Computed values

[PBEsol] Co1 Ir2 Mo1 [Cmcm]: density of states within about 0.2 eV of the Fermi level = 0.863 states/eV per atom
[HSE06] LaIrPb2 [Cmcm]: formation energy = -0.45 eV/atom
[HSE06] BiNiO3 [Imma]: net magnetic moment = 0.20 μB/atom
[optPBE-vdW] S9 Sb8 [R-3m], -2.4% strain applied along the [1-100] axis: volume = 26.4 Å³/atom
[PBEsol] Li4 Lu1 Sc3 Te8 [C2/m]: theoretical band gap = 0.42 eV
[r²SCAN] As3 Ga1 In3 P1 [P3m1], -1.5% isotropic strain within the (0001) plane: theoretical smallest direct gap = 0.255 eV
[PBEsol] Cr1 Ge1 Mn2 S6 [R3]: elastic constant C13 = 77.79 GPa, elastic constant C33 = 156.4 GPa, elastic constant C44 = 76.81 GPa, largest spin moment on one atom = 2.403 μB, Poisson's ratio (Hill average) = 0.259, longitudinal speed of sound in a polycrystal = 6.518 km/s
[PBEsol] Fe4 In1 Ti1 [F-43m] (remark: doubtful): net magnetic moment = 0.99 μB/atom
[MS-B86bl] In1 Ir2 Y1 [P63/mmc] (remark: doubtful: the average over energy may be far from the value at the Fermi level itself, and can even change the other way): density of states within about 0.2 eV of the Fermi level = 0.990 states/eV per atom
[vdW-DF] FeSbO4 [I41md]: largest spin moment on one atom = 3.728 μB
[vdW-DF3-opt2] Mg4PtRh [Cmmm]: theoretical band gap = 0.00 eV
[HSE06] C1 Si5 [R32], +0.5% isotropic strain within the (0001) plane: volume = 16.2 Å³/atom
[PET-OMat-S (machine-learned potential)] SrY3Mg4 [P4/mmm], on the lattice of SrCa3Mg4: bulk modulus = 25 GPa
[HSE06] La6 Mo1 O12 [R-3]: volume = 15.9 Å³/atom
[rVV10] C28H12F4N4O2S2 [P-1], under 3 GPa pressure: volume = 9.7 Å³/atom; vs measured: C28H12F4N4O2S2 (P-1) at ambient pressure: volume = 11.58 Å³/atom (298 K, diffraction)
[r²SCAN] ordered Na0.5K2.5P [P3m1]: formation energy = -0.34 eV/atom